{"compound": "purple plague (Al₂Au)", "space_group": "#225", "system": "under 10 GPa", "method": "r²SCAN", "mean atomic volume [A^3/atom]": 17, "experiment": "Al2Au (Fm-3m) at ambient pressure: volume = 18.00 Å³/atom (diffraction)"}
{"compound": "D022 Al₃V", "space_group": "#139", "system": "-1.6% [110] uniaxial strain", "method": "MACE-MPA-0 (machine-learned potential)", "remark": "without LO-TO splitting", "highest Γ-point phonon frequency [cm-1]": 355}
{"compound": "L12 Sn₃La", "space_group": "#221", "system": "in the LaPb₃ lattice", "method": "r²SCAN", "remark": "doubtful", "average Fermi velocity [10⁵ m/s]": 5.925}
{"compound": "rhombohedral NbLiO₃", "space_group": "#161", "system": "under 4 GPa", "method": "PET-OMAD-S (machine-learned potential)", "mean atomic volume [A^3/atom]": 10, "experiment": "NbLiO3 (R3c) at ambient pressure: volume = 10.62 Å³/atom (diffraction)"}